Calculated properties

At the r2SCAN level, CuTcO4 (space group P-43m) shows a volume of 13 Å³/atom.

At the r2SCAN level, TbZrNi2Sb2 (space group P-4m2) shows a volume of 20 Å³/atom.

At the r2SCAN+rVV10 level, ZrTeS (space group P2_13) shows a volume of 25 Å³/atom.

At the r2SCAN+rVV10 level, GaAlWO6 (space group P-42_1m) shows a volume of 10 Å³/atom.

At the r2SCAN level, BaPd2Si (space group Pnma) shows a volume of 23 Å³/atom.

According to PBE, Ca3Au4 (space group Immm) has a volume of 25 Å³/atom.

According to r2SCAN+rVV10, TaO2Cl (space group Cmcm) has a volume of 16 Å³/atom.

According to r2SCAN+rVV10, MoAlB MAB phase has a volume of 12 Å³/atom. Measurements on MoAlB (Cmcm) find a volume of 11.61 Å³/atom (diffraction).